Simulation summary

Q: What does B3LYP give for NaCl-type RbBr (remark: of the electrons alone, at long wavelengths)?
A: The refractive index is 1.52 and the birefringence is 0.000.
As measured, it has a refractive index of 1.5646 (rock-salt, at 486 nm).

Q: What does revPBE give for Bi4O9B2 (#14) (remark: of the electrons alone, at long wavelengths)?
A: The refractive index is 2.28 and the birefringence is 0.0659.

Task: estimate the r2SCAN result for wurtzite GaN (P63mc) (remark: of the electrons alone, at long wavelengths).
Answer: refractive index 2.32 and birefringence 0.0363
Experiment gives GaN (P63mc) a refractive index of 2.3 (wurtzite, at 1550 nm).

Task: estimate the PBE+D3 result for Ca3Ga3TaSi2O14 (P321) (remark: of the electrons alone, at long wavelengths).
Answer: refractive index 1.87 and birefringence 0.0815

Q: What does PBE+D3 give for B1 LiCl (remark: of the electrons alone, at long wavelengths)?
A: The refractive index is 1.74 and the birefringence is 0.000.
When LiCl (Fm-3m) is measured, the refractive index is 1.662 (at 589 nm, 298 K).

Task: estimate the HSE06 result for Fe5Y3O12 garnet (geometry optimized at the HSE06-D3 level) (remark: of the electrons alone, at long wavelengths).
Answer: refractive index 2.15 and birefringence 0.000
Measurements on Fe5Y3O12 (Ia-3d) find a refractive index of 2.22 (single crystal, at 1153 nm).

Q: What does HSE06 give for Ag6Mo10O33 (P-1) (remark: it relaxed far from the starting structure; of the electrons alone, at long wavelengths)?
A: The refractive index is 1.98 and the birefringence is 0.139.

Task: estimate the r2SCAN result for V4Ba3O13 (#15) (remark: of the electrons alone, at long wavelengths).
Answer: refractive index 1.82 and birefringence 0.0542

Task: estimate the r2SCAN0 result for tarapacaite (CrK2O4) (remark: of the electrons alone, at long wavelengths).
Answer: refractive index 1.60 and birefringence 0.0176
Experiment gives it a refractive index of 1.7261 (tarapacaite, at 589 nm).

Task: estimate the PBE result for scheelite-type MoBaO4 (#88) (remark: of the electrons alone, at long wavelengths).
Answer: refractive index 1.87 and birefringence 0.00986

Q: What does r2SCAN give for Ga5Y3O12 garnet (r2SCAN+rVV10 optimized structure) (remark: of the electrons alone, at long wavelengths)?
A: The refractive index is 1.96 and the birefringence is 0.000.
Experiment gives it a refractive index of 1.93 (single crystal, at 633 nm).

Task: estimate the r2SCAN result for Nb3LiO8 (#14) (r2SCAN+rVV10 optimized structure) (remark: of the electrons alone, at long wavelengths).
Answer: refractive index 2.28 and birefringence 0.101

Task: estimate the BLYP result for WNa2O4 (#227) (remark: of the electrons alone, at long wavelengths).
Answer: refractive index 1.66 and birefringence 0.000
Measurements on WNa2O4 (Fd-3m) find a refractive index of 1.679 (powder, at 589 nm, grain immersion).

Q: What does r2SCAN+U+rVV10 with independent particles and G0W0's gap, at 589 nm give for CoBr2 (P-3m1) (on the r2SCAN+U+rVV10 structure)?
A: The refractive index is 2.17 and the birefringence is 0.0784.

Q: What does BLYP give for MoNa2O4 (#227) (remark: of the electrons alone, at long wavelengths)?
A: The refractive index is 1.68 and the birefringence is 0.000.
In the lab, it shows a refractive index of 1.714.

Q: What does PBE+U give for Mo3Al2O12 (#14) (remark: of the electrons alone, at long wavelengths)?
A: The refractive index is 1.77 and the birefringence is 0.0233.

Task: estimate the r2SCAN+rVV10 with independent particles and r2SCAN+rVV10's gap, at long wavelengths result for TlCl (Pm-3m) (on the r2SCAN+rVV10 structure).
Answer: refractive index 2.34 and birefringence 0.000
Experimentally, it has a refractive index of 2.2 (at 750 nm).

Task: estimate the PBE+D3 result for cassiterite (SnO2) (remark: of the electrons alone, at long wavelengths).
Answer: refractive index 2.17 and birefringence 0.0697
In the lab, SnO2 (P42/mnm) shows a refractive index of 1.997 (at 589 nm) and a size of the birefringence of 0.097 (cassiterite (rutile), at 589 nm).

Q: What does HSEsol give for γ-CuI (remark: of the electrons alone, at long wavelengths)?
A: The refractive index is 2.28 and the birefringence is 0.000.
As measured, it has a refractive index of 2.34 (printed as n_e).

Q: What does r2SCAN with independent particles and G0W0's gap, at long wavelengths give for rock-salt CaS (Fm-3m) (on the r2SCAN structure)?
A: The refractive index is 2.02 and the birefringence is 0.000.

Q: What does r2SCAN give for PbF2 (Fm-3m) (on the r2SCAN+D4 structure) (remark: of the electrons alone, at long wavelengths)?
A: The refractive index is 1.78 and the birefringence is 0.000.
Experiment gives it a refractive index of 1.7415 (cubic, single crystal, at 1000 nm).

Task: estimate the revPBE+D3 result for scheelite-type MoCaO4 (#88) (remark: of the electrons alone, at long wavelengths).
Answer: refractive index 1.98 and birefringence 0.00444
Experimentally, MoCaO4 (I41/a) has a refractive index of 2 (powellite) and a size of the birefringence of 0.011 (powellite, at 589 nm).

Task: estimate the PBEsol+U result for spinel CdCr2O4 (Fd-3m) (remark: of the electrons alone, at long wavelengths, on the crystal relaxed again in that).
Answer: refractive index 2.32

Q: What does PBEsol give for MgAl2O4 spinel (Fd-3m) (remark: of the electrons alone, at long wavelengths)?
A: The refractive index is 1.77 and the birefringence is 0.000.
When it is measured, the refractive index is 1.72 (mean index).